At the DFT (r2SCAN) level, LiCo2Ge [Fm-3m, no. 225] shows a mass per unit volume of 7.713 g/cm³, a nearest-neighbor distance averaged over all atoms of 2.399 Å, an a-axis lattice constant of 5.540 Å and a ⟨d_NN⟩ (Co site, 8-fold coordination) of 2.399 Å. Experiment gives it a = 5.673 Å (diffraction).
At the DFT (r2SCAN) level, GaAl3N3P [Amm2, no. 38] shows an a-axis lattice constant of 3.292 Å, a unit-cell parameter b of 6.699 Å, a c lattice constant of 9.237 Å, a mass per unit volume of 3.646 g/cm³, a nearest-neighbor distance averaged over all atoms of 1.983 Å and a shortest Al–X distance (X in the first shell) of 1.936 Å.